{"formula": "monoclinic Ga3Se2S", "sg": "Cm, #8", "case": "2D sheet, thickness of 2 layers", "xc": "GGA-PBE", "ionization potential (IP) [eV]": 5.60}
{"formula": "rock-salt CsBr", "sg": "Fm-3m", "case": "(001) surface, 14.4 Å film", "xc": "r²SCAN", "ionization potential (IP) [eV]": 5.92, "expt.": "CsBr (Pm-3m): ionisation energy 7.29 eV (photoelectric threshold)"}
{"formula": "α-PtO2", "sg": "P-3m1, #164", "case": "2D sheet, thickness of 4 layers", "xc": "PBE+D3(BJ)", "ionization potential (IP) [eV]": 6.90}
{"formula": "Cs2SnI6", "sg": "Fm-3m", "case": "(111) surface, 13.9 Å film", "xc": "PBE0@PBE", "ionization potential (IP) [eV]": 6.81, "expt.": "Cs2SnI6 (Fm-3m): ionisation energy 5.94 eV (powder, 300 K, UPS)"}
{"formula": "YGaO3", "sg": "C2/m", "case": "(001) surface, 12.0 Å film", "xc": "GGA-PBE", "ionization potential (IP) [eV]": 6.53}
{"formula": "wurtzite AlN(10-10) surface", "case": "slab thickness = 8.1 Å", "xc": "HSE06@PBE", "ionization potential (IP) [eV]": 6.56, "expt.": "AlN (P63mc): ionisation energy 9.5 eV (air-exposed epitaxial film, unchanged after sputter and anneal, synchrotron ARUPS)"}
{"formula": "rhombohedral NaInS2 (sodium indium sulfide)", "sg": "R-3m, #166", "case": "(11-20) facet, slab thickness = 7.6 Å", "xc": "GGA-PBE", "ionization potential (IP) [eV]": 5.73}
{"formula": "rhombohedral BN", "case": "2D sheet, 1L", "xc": "HSE06@PBE", "ionization potential (IP) [eV]": 6.64}